{"compound": "KLaHf2O6", "space_group": "P4/mmm", "method": "SCAN", "electron effective mass m* [m_0]": 0.56}
{"compound": "orthorhombic Nb2NiS5", "space_group": "Cmcm", "method": "LDA", "calculated band-gap energy [eV]": 0.00}
{"compound": "cubic AlLa3", "space_group": "Pm-3m", "method": "PBE+D3(BJ)", "bulk modulus K [GPa]": 43}
{"compound": "monoclinic W3NbCN3", "space_group": "Cm", "system": "(001)-plane biaxial strain: +1.5%", "method": "PBE", "unit-cell edge length a [angstrom]": 5.811, "cell length b [angstrom]": 5.910, "lattice parameter c [angstrom]": 5.784, "D_calc [g/cm³]": 13.50, "avg. NN distance rNN [angstrom]": 2.208, "minimum first-shell coordination distance d_min of Nb [angstrom]": 2.223}
{"compound": "monoclinic Ni2PtFe3", "space_group": "C2/m", "system": "(001)-plane biaxial strain: +2%", "method": "PBE", "V/N [Å^3/atom]": 12.5}
{"compound": "trigonal Ti2Si3C5", "space_group": "P3m1", "system": "at 4 GPa", "method": "PBE", "V/N [Å^3/atom]": 11.4}
{"compound": "tetragonal AlV2O4", "space_group": "I41/amd", "method": "PBE", "V/N [Å^3/atom]": 10.2, "experiment": "AlV2O4 (Fd-3m): volume 9.82 Å³/atom (diffraction)"}
{"compound": "trigonal Al2GaN3", "space_group": "P3m1", "method": "PBE", "calculated minimum direct energy gap [eV]": 3.223, "experiment": "Al2GaN3 (alloy, P63mc): band gap 4.87 eV (film, optical transmittance and reflectance)"}
{"compound": "InAlN2", "space_group": "P3m1", "system": "+2% biaxial strain in the (10-10) plane", "method": "LDA", "V/N [Å^3/atom]": 13.0}
{"compound": "K2SnAs2", "space_group": "Ibam", "method": "PET-MAD-S 1.6 (machine-learned potential)", "formation enthalpy [eV/atom]": -0.54}
{"compound": "SnSb2S2Te2", "system": "2D sheet, biaxially strained in plane by +1%", "method": "revPBE", "remark": "doubtful", "E_vac − E_CBM [eV]": 4.21}
{"compound": "orthorhombic VTi2ZrC4", "space_group": "Pmmm", "system": "(001)-plane biaxial strain: -3.6%", "method": "GFN1-xTB (tight binding)", "V/N [Å^3/atom]": 9.6}
{"compound": "Pd4GeSi", "space_group": "P-6m2", "method": "PBE", "density of states N(E) averaged over approximately EF ± 0.2 eV [states/eV per atom]": 0.520}
{"compound": "cubic Ti4Fe3SrO12", "space_group": "Im-3", "method": "PBE+U", "net magnetic moment μ [μB/atom]": 0.60}
{"compound": "hexagonal Mo2WN3", "space_group": "P63/mmc", "method": "PBEsol", "density of states N(E) averaged over approximately EF ± 0.4 eV [states/eV per atom]": 0.451}
{"compound": "trigonal GeBi4Te7", "space_group": "P-3m1", "system": "under uniaxial strain of -1.5% in the [0001] direction", "method": "rev-vdW-DF2", "average lateral strain [%]": 0.395}